Computed values

| crystal | symmetry | system | functional | remark | volume [Å³/atom] | experiment |
|---|---|---|---|---|---|---|
| Ba2SrSeO6 | Fm-3m | - | PET-OMAD-S (machine-learned potential) | - | 15 | - |
| Nb4Ni | Fmmm | - | GGA-PBEsol | - | 16 | - |
| Ag4SnSb | P4/mmm | (110) biaxial strain, ε = +1% | HSE | doubtful: the k-mesh, or the interpolation on it, may be too coarse | 21 | - |
| ZrTiSe4 | P2/m | +3% biaxial strain in the (100) plane | rVV10 | - | 25 | unstrained ZrTiSe4 (P2/m): volume = 23.13 Å³/atom (diffraction) |